formula & symmetry & case & theory & result & experiment \\
\hline
tetragonal GaAlSe$_{2}$ & I4/mcm, no. 140 & +1.5% biaxial strain parallel to (001) & r²SCAN & theoretical minimum direct band gap 0.454 eV & - \\
CaBi2TiO6 & R3 & - & HSE & theoretical minimum direct band gap 4.144 eV; median photon energy of the optical transitions 7.080 eV & - \\
Na3Ba3As2Bi & P-62m & at 1.5 GPa & DFT-LDA & theoretical minimum direct band gap 0.718 eV & - \\
Ruddlesden-Popper Ba$_{4}$Zr$_{3}$S$_{10}$ & I4/mmm, no. 139 & +3% axial strain in the [110] direction & DFT-LDA & theoretical minimum direct band gap 0.578 eV & - \\
monoclinic C$_{8}$H$_{7}$SbTe$_{2}$ & P2$_{1}$, no. 4 & -1% biaxial strain parallel to (001) & rVV10 & theoretical minimum direct band gap 0.727 eV & - \\
orthorhombic KLaHf$_{2}$O$_{6}$ & Amm2, no. 38 & - & BLYP & theoretical minimum direct band gap 3.784 eV & - \\
rhombohedral In$_{6}$WO$_{12}$ & R$\bar{3}$, no. 148 & - & GGA-PBEsol & theoretical minimum direct band gap 2.088 eV & - \\
C2H3P & Cmc21 & on the lattice of C2H3As & r2SCAN+D3(BJ) & theoretical minimum direct band gap 3.736 eV & - \\
Ge4Si7C & P3m1 & +1.5% biaxial strain in the (0001) plane, other dimensions held & GFN1-xTB (tight binding) & theoretical minimum direct band gap 0.393 eV & - \\
monoclinic Pb$_{4}$Cd$_{2}$Te$_{5}$Se & C2/m, no. 12 & -3% biaxial strain parallel to (001) & HSE & theoretical minimum direct band gap 0.665 eV; total energy per atom referenced to zero strain 11.90 meV/atom; mean in-plane stress (negative in compression) -2.068 GPa & - \\
monoclinic YAgSe$_{2}$ & C2/m, no. 12 & +3% biaxial strain parallel to (100) & TPSSh & theoretical minimum direct band gap 2.559 eV & - \\
monoclinic Ga$_{2}$Te$_{2}$ClBr & Cm, no. 8 & - & HSE06+D3 & theoretical minimum direct band gap 2.196 eV; m$_{h}$* (harmonic average over directions) 0.428 m₀ & - \\
tetragonal CsRbH$_{2}$ & P4/mmm, no. 123 & +2.4% biaxial strain parallel to (110), zero out-of-plane strain & HSE06@PBE & theoretical minimum direct band gap 3.821 eV & - \\
monoclinic AlBNP & C2/m, no. 12 & using the GaBNP cell parameters & optB88-vdW & theoretical minimum direct band gap 2.059 eV & - \\
Gd2S3-type Y2O3 & Pnma & - & HSE & theoretical minimum direct band gap 4.332 eV & Y2O3 (Ia-3): band gap 5.6 eV (approximate) \\
N & P42/mnm & at 1 GPa & HSE06+D3 & theoretical minimum direct band gap 9.124 eV; m$_{h}$* (harmonic average over directions) 4.309 m₀ & N2 (Pa-3): optical gap 8.5 eV (film, 6 K, VUV absorption) \\